Within PET-OMat-S (machine-learned potential), rhombohedral GaAgAu2Sc4 in #166 is found to have an E_f of -0.64 eV per atom.
monoclinic Ga2IrSr2 in #12 was studied in r²SCAN, where its E_f equals -0.54 eV per atom.
Cd3ZnSe4 in I-42m was studied in PET-OMat-S (machine-learned potential), where its E_f equals -0.64 eV per atom.
tetragonal ZnRh2Mo in #123 was studied in r²SCAN, where its E_f equals -0.34 eV per atom.
Within HSE, RhCo2NiAg2 in P1 (remark: doubtful: it includes the strain energy of another functional's geometry) is found to have an E_f of 0.08 eV per atom.
Within GGA-PBEsol, monoclinic Sn2HgZnCu4Se6Te2 in #8 is found to have an E_f of -0.25 eV per atom.
Within DFT-LDA, monoclinic Pb2NaRbSbAs in #8 is found to have an E_f of -0.30 eV per atom.
Pt2AuSn4 in R-3m was studied in GGA-PBEsol, where its E_f equals -0.45 eV per atom.
Measurements on SiO2 (low-temperature quartz, P3121) find a formation enthalpy of -911.5 kJ/mol (298 K). high quartz (SiO2) was studied in DFT-LDA (remark: doubtful: it includes the strain energy of another functional's geometry), where its E_f equals -3.02 eV per atom.
Within r²SCAN, CsCNSe in Pnma is found to have an E_f of -0.50 eV per atom.
rhombohedral Te4O9 in #148 was studied in HSE (remark: doubtful: it includes the strain energy of another functional's geometry), where its E_f equals -0.90 eV per atom.
tetragonal Ta5Te2 in #139 was studied in rev-vdW-DF2 (remark: doubtful: it includes the strain energy of another functional's geometry), where its E_f equals -0.14 eV per atom.
Within MACE-MPA-0 (machine-learned potential), CsKHgTe in P4222 is found to have an E_f of -0.77 eV per atom.
Within HSE, CuAgSn8 in C222 is found to have an E_f of 0.10 eV per atom.
tetragonal ordered In0.125Ga0.875 in #139 was studied in HSE, where its E_f equals 0.07 eV per atom.
hexagonal LuFrS2 in #194 was studied in HSE, where its E_f equals -1.94 eV per atom.
Pd6SnTe2 in I4mm was studied in HSE (remark: doubtful: it includes the strain energy of another functional's geometry), where its E_f equals -0.60 eV per atom.
Within GGA-PBEsol, rhombohedral HgSiO3 in #167 is found to have an E_f of -1.58 eV per atom.
tetragonal MnTl2Br4Cl2 in #139 was studied in DFT-LDA, where its E_f equals -1.00 eV per atom.
tetragonal Ni2RhRu in #119 was studied in r²SCAN, where its E_f equals 0.07 eV per atom.
Within rev-vdW-DF2, monoclinic Pt2GeSi2 in #11 (remark: doubtful: it includes the strain energy of another functional's geometry) is found to have an E_f of -0.39 eV per atom.
Ir2Rh7 in P-31m was studied in GGA-PBEsol, where its E_f equals -0.01 eV per atom.
Within DFT-LDA, RbKC2 in Pnma (remark: doubtful: it includes the strain energy of another functional's geometry) is found to have an E_f of 0.44 eV per atom.
tetragonal ZnIrMg in #107 was studied in r²SCAN, where its E_f equals -0.32 eV per atom.
monoclinic Zn3MgS2TeSe in #6 was studied in HSE (remark: doubtful: it includes the strain energy of another functional's geometry), where its E_f equals -0.92 eV per atom.
tetragonal Sn3AsTe2 in #139 was studied in MACE-MPA-0 (machine-learned potential), where its E_f equals -0.19 eV per atom.
In experiments on CuAu (P4/mmm), the formation enthalpy is -18 kJ/mol (at 320 K, by liquid tin solution calorimetry). Within SevenNet-0 (machine-learned potential), CuAu I is found to have an E_f of -0.05 eV per atom.
monoclinic ZrTe3 in #11 was studied in SCAN+rVV10 (remark: doubtful: it includes the strain energy of another functional's geometry), where its E_f equals -0.78 eV per atom.
Measurements on La2Te3 (I-43d) find a formation enthalpy of -784.9 kJ/mol, or -1.627 eV/atom. Within PET-OMat-S+D3(BJ) (machine-learned potential), orthorhombic La2Te3 in #70 is found to have an E_f of -1.49 eV per atom.
tetragonal Pd12NbZrSb2 in #139 was studied in r²SCAN, where its E_f equals -0.49 eV per atom.
Within r²SCAN, orthorhombic ScGe3 in #63 is found to have an E_f of -0.39 eV per atom.
Within r²SCAN, orthorhombic GaLaO3 in #74 is found to have an E_f of -3.02 eV per atom.